As measured, MgI2 (P-3m1) has a volume of 34.18 Å³/atom (150 K, diffraction).
Q: What does PET-OMAD-S+D3(BJ) (machine-learned potential) give for CdI2-type MgI2 (P-3m1, no. 164)?
A: The volume is 31.0 Å³/atom.

Q: What does PET-OMat-S (machine-learned potential) give for zuktamrurite (FeP2)?
A: The volume is 12.7 Å³/atom.

Task: estimate the r2SCAN meta-GGA result for GaAlP2 (P3m1).
Answer: volume 20.4 Å³/atom

Task: estimate the SevenNet-l3i5 (machine-learned potential) result for orthorhombic CoNiB2 (Amm2, no. 38).
Answer: volume 7.9 Å³/atom

Task: estimate the r2SCAN meta-GGA result for monoclinic LiAgNb2N3F3 (C2, no. 5).
Answer: volume 12.8 Å³/atom

Task: estimate the DFT (PBEsol) result for orthorhombic FeCoNi (Imm2, no. 44).
Answer: volume 10.7 Å³/atom

Task: estimate the GFN1-xTB (tight binding) result for tetragonal ordered InP0.5As0.5 (P-4m2, no. 115).
Answer: volume 27.2 Å³/atom

Task: estimate the PET-MAD-S 1.6+D3(BJ) (machine-learned potential) result for monoclinic In3Se2S (Cm, no. 8).
Answer: volume 28.2 Å³/atom

Q: What does DFT (PBE) give for orthorhombic CoNiSi4 (Pmmn, no. 59)?
A: The volume is 13.0 Å³/atom.

Q: What does PBE+D3(BJ) give for trigonal ordered GaTe0.75S0.25 (P3m1, no. 156)?
A: The volume is 27.8 Å³/atom.

When SiO2 (C2221) is measured, the volume is 15.08 Å³/atom (diffraction).
Q: What does PET-OMAD-S (machine-learned potential) give for orthorhombic tridymite (SiO2) (C2221)?
A: The volume is 15.3 Å³/atom.

Q: What does DFT (PBEsol) give for monoclinic PbSn2O3 (P21/m, no. 11)?
A: The volume is 18.2 Å³/atom.

Task: estimate the MACE-MPA-0 (machine-learned potential) result for Rb2Tl2BrCl5 (I4mm).
Answer: volume 37.7 Å³/atom

Task: estimate the PET-MAD-S 1.6 (machine-learned potential) result for rhombohedral ZnSnCTe (R3m, no. 160).
Answer: volume 22.4 Å³/atom

Q: What does DFT-LDA give for monoclinic ScAl3O6 (Cm, no. 8)?
A: The volume is 9.3 Å³/atom.

Q: What does PBE+D3(BJ) give for monoclinic Pt3TeSSe4 (Cm, no. 8)?
A: The volume is 20.2 Å³/atom.

Experiment gives ScN (Fm-3m) a volume of 10.94 Å³/atom (diffraction).
Q: What does PET-OMat-S (machine-learned potential) give for rock-salt ScN (Fm-3m)?
A: The volume is 11.5 Å³/atom.

Task: estimate the MEAM (force field) result for trigonal CoNi2Al3 (P-3m1, no. 164).
Answer: volume 12.0 Å³/atom

Task: estimate the PET-OMAD-S (machine-learned potential) result for monoclinic Al8P3As2Sb3 (Pm, no. 6).
Answer: volume 24.0 Å³/atom

Q: What does DFT-LDA give for cubic Na3Ag5Se4 (P-43m, no. 215)?
A: The volume is 20.9 Å³/atom.

Measurements on Au (Fm-3m) find a volume of 16.88 Å³/atom (293 K, diffraction).
Task: estimate the DFT (PBEsol) result for body-centered cubic Au.
Answer: volume 17.0 Å³/atom

Q: What does rigid-ion Morse (force field) give for SnGeO4 (I-4m2)?
A: The volume is 11.7 Å³/atom.

Task: estimate the LAK result for orthorhombic Li4SiO4 (Cmcm, no. 63).
Answer: volume 9.0 Å³/atom

Task: estimate the DFT (PBEsol) result for tetragonal LaCu2Ge2 (I4/mmm, no. 139).
Answer: volume 17.7 Å³/atom